Simulation summary

Compound; Symmetry; Case; Method; Average volume per atom [Å³/atom]; measured
pyrite-type platinum diantimonide; No. 205; -0.75% biaxial strain in the (001) plane; DFT (PBEsol); 22.2; unstrained PtSb2 (Pa-3): volume = 22.28 Å³/atom (diffraction)
ordered InP0.5Sb0.5; No. 8; -; r2SCAN meta-GGA; 30.1; -
ZnTl2SnAs4; No. 121; -; HSE06 hybrid DFT; 27.9; -
ZrTi2SSe5; No. 8; -; HSE06+D3(BJ); 21.2; -
MgGa2GeN4; No. 121; -; BEEF-vdW; 12.0; -
ZnAt2; No. 164; -; rVV10; 35.7; -
Ca2MgTe3; No. 71; -; HSE06 hybrid DFT; 30.4; -
rock-salt zirconium(IV) carbide; -; +3% biaxial strain in the (110) plane; PET-OMAD-S (machine-learned potential); 13.3; unstrained ZrC (Fm-3m): volume = 12.98 Å³/atom (298 K, diffraction)
HfIrCu2; No. 123; -; r2SCAN meta-GGA; 14.5; -
TiVMoPt; No. 216; -; DFT (PBEsol); 14.5; -
CaMg2CdO4; No. 65; -; vdW-DF2; 12.7; -
ZrNiSb; No. 186; -; r2SCAN meta-GGA; 18.4; -
cubic trihafnium tetranitride; No. 220; -; PET-OMat-S (machine-learned potential); 10.8; volume = 10.75 Å³/atom (diffraction)
alpha-zirconium monosilicide; -; -; PET-MAD-S 1.6 (machine-learned potential); 17.7; volume = 17.41 Å³/atom (diffraction)
BeLi2SnS4; No. 82; -; optB88-vdW; 19.8; -
AuPt2Zn; No. 119; -; vdW-DF3-opt1; 15.3; -
zinc-blende aluminium arsenide; -; -; GFN1-xTB (tight binding); 21.7; volume = 22.67 Å³/atom (diffraction)
tin(IV) oxide (SnO2); No. 61; -; MACE-MPA-0 (machine-learned potential); 11.3; SnO2 (P42/mnm): volume = 11.92 Å³/atom (diffraction)
NbCo2Cu; No. 225; +0.75% biaxial strain in the (001) plane; DFT-LDA; 11.7; -
K2TaSCl5; No. 107; -; r2SCAN meta-GGA; 27.3; -
V5Mo2; No. 139; at 5 GPa; vdW-DF3-opt1; 13.3; -
BaLaCu2Ge2; P4mm; -; r2SCAN+SOC; 23.6; -
TiPd2; No. 139; -; N12; 15.1; -
In4P2BiSb; P-4m2; -; PET-OMAD-S (machine-learned potential); 30.4; -